compound  space group  system  theory  remark  result  observed
strontium nickelate (SrNiO₃)  Pnma  -  r2SCAN+U  -  energy of formation -1.87 eV/atom  -
AgNbSe₂  P6₃/mmc  -  r²SCAN  -  energy of formation -0.64 eV/atom  -
AsFeRb  P4/nmm  -  r²SCAN  -  largest atomic moment 3.01 μB; magnetisation 0.00 T; size of the spin polarisation at Fermi level 0.0 %; lead of parallel spins over the best other order -270.2 meV per magnetic atom  -
CrGe₃Te₂  R3̄m  -  r2SCAN+rVV10  the magnetic order is undecided  net moment 0.49 μB/atom  -
indium selenoiodide (InSeI)  P3m1  -  r2SCAN+rVV10  -  energy of formation -0.62 eV/atom  -
Ca2BeF6  C2/c  -  GGA-PBE  -  volume 12.2 Å³/atom  -
Co₂O₂(SO₄)·3H₂O  Cc  spin-paired calculation  r2SCAN+rVV10  -  energy of formation -1.20 eV/atom  -
CaEr₆Ir₂Po₂  Imm2  -  r²SCAN  -  energy of formation -0.93 eV/atom  -
Co₂Fe₂LaO₁₂Sr₃  R3  -  r2SCAN+U  -  volume 11.3 Å³/atom  -
NiAs-type CuSn  P6₃/mmc  -  rev-vdW-DF2  -  volume 19.0 Å³/atom  volume 19.33 Å³/atom (diffraction)
BePt₂SiZr₂  Pmc2₁  -  r²SCAN  -  shear modulus 100 GPa; Young's modulus 254 GPa  -
Cs₂F₆LiSc  Fm3̄m  -  HSE  -  calculated least direct gap 9.23 eV; density 4.33 g/cm³  -
NbO-type molybdenum mononitride  -  -  GGA-PBE  -  shear modulus 193 GPa; Young's modulus 481 GPa  MoN (P63mc): shear modulus 190 GPa (ultrasonic sound velocities)
ClF₂Na  I4̄m2  -  GGA-PBE  -  volume 24.2 Å³/atom  -
Ge₃Hg₆Se₁₁  P1  spin-paired calculation  r²SCAN  -  density 6.52 g/cm³; cohesive energy 2.35 eV/atom  -
lithium calcium borate (LiCaBO₃)  P6̄c2  -  r²SCAN  -  energy above competing phases 40 meV/atom  -